Calculations on wurtzite GaN (space group P6₃mc, hexagonal) with GW (G0W0@PBEsol) yield a computed VBM–CBM gap of 2.8 eV. Experimentally, GaN (P63mc) has a band gap of 3.45 eV (298 K, direct). Calculations on HgMgO₃Zn (space group P3m1, trigonal) with HSE03 yield a computed VBM–CBM gap of 0.8 eV. Calculations on Ca2TaTiO6 (space group Fm-3m) with PBE yield a computed VBM–CBM gap of 0.0 eV. With LDA, we obtain for Ti4CN3 (space group Pmmm) a computed VBM–CBM gap of 0.0 eV. Calculations on Ba₂BiO₆Ta (space group I4/m, tetragonal) (+2.4% uniaxial strain along [001]) with r²SCAN yield a computed VBM–CBM gap of 3.1 eV. Experiment gives Ba2BiO6Ta (R-3) a band gap of 3.2 eV (film, 40 nm, optical absorption). With PBEsol, we obtain for SrPd5 (space group P6/mmm) (on the lattice of SrCu5) a computed VBM–CBM gap of 0.0 eV. Calculations on CuI₂Na (space group R3̄m, rhombohedral) with HSE06 yield a computed VBM–CBM gap of 3.0 eV. Calculations on ordered Ga₀.₇₅Al₀.₂₅As (space group P3m1, trigonal) (+1.2% uniaxial strain along [0001]) with PBEsol yield a computed VBM–CBM gap of 0.5 eV. As measured, Ga0.75Al0.25As (alloy, F-43m) has a band gap of 1.81 eV (film, 300 K, direct, reflectivity).